With rev-vdW-DF2, we obtain for AlS (aluminum monosulfide) [P6₃/mmc, no. 194] an average volume per atom of 22 Å³ per atom.

With GGA-PBEsol, we obtain for Cd₂HfTiO₆ [R3, no. 146] an average volume per atom of 12 Å³ per atom.

With PET-MAD-S 1.6 (machine-learned potential), we obtain for C40 tantalum digermanide an average volume per atom of 16 Å³ per atom. As measured, it has a volume of 15.79 Å³/atom (diffraction).

Calculations on Ag2CuPO4 [P1] (+1.6% uniaxial strain along [001]) with BEEF-vdW yield an average volume per atom of 14 Å³ per atom.

With rVV10, we obtain for C₄Cl₆ [C2/m, no. 12] an average volume per atom of 24 Å³ per atom.

With r²SCAN, we obtain for Pt4CoNi5 [P4/mmm] an average volume per atom of 13 Å³ per atom.

Calculations on H4FeO2Br2 [C2/m] (spins parallel) with GGA-PBEsol yield an average volume per atom of 13 Å³ per atom.

Calculations on TiMo [Fd-3m] with PET-OMat-S (machine-learned potential) yield an average volume per atom of 16 Å³ per atom.